GFN1-xTB (tight binding) run on W4Se7Te (Cm), +2.4% biaxial strain in the (100) plane, other dimensions held finished: hole eff. mass (directional harmonic avg.) = 0.847 m0, strain energy per atom = 12.58 meV/atom, average in-plane stress (tensile positive) = 4.246 GPa
DFT (r2SCAN) run on Si2GeO6 (C2), +2.4% biaxial strain in the (001) plane finished: strain energy per atom = 2.947 meV/atom, average in-plane stress (tensile positive) = 1.893 GPa
DFT-LDA run on InMoS₈SiY (I4̄m2) (remark: doubtful) finished: electronic density of states near the Fermi level (within about 0.4 eV) = 0.307 states/eV per atom
DFT-LDA run on Fe₃O₆S (R3) finished: electronic density of states near the Fermi level (within about 0.2 eV) = 0.749 states/eV per atom, DOS spin polarization near EF = -75.57 %, highest spin magnetic moment among all atomic sites = 3.199 μ_B
BLYP run on Ti₄PdPt₃Sn₄ intermetallic (P4̄3m) finished: hole eff. mass (directional harmonic avg.) = 0.806 m0
PET-OMat-S (machine-learned potential) run on Al₃BiSb₂ (I4̄m2) finished: ΔEf = -0.1 eV/atom
SevenNet-l3i5+D3(BJ) (machine-learned potential) run on scandium orthotantalate (ScTaO₄) (P4̄m2) finished: average volume per atom = 10 A^3/atom
DFT (PBEsol) run on LaNi₂P₂ (lanthanum nickel phosphide) (I4/mmm), under uniaxial strain of +2% in the [110] direction, other dimensions fixed finished: calculated band gap = 0.0 eV [lab value: unstrained LaNi2P2 (I4/mmm): band gap 0 eV (metallic, no gap)]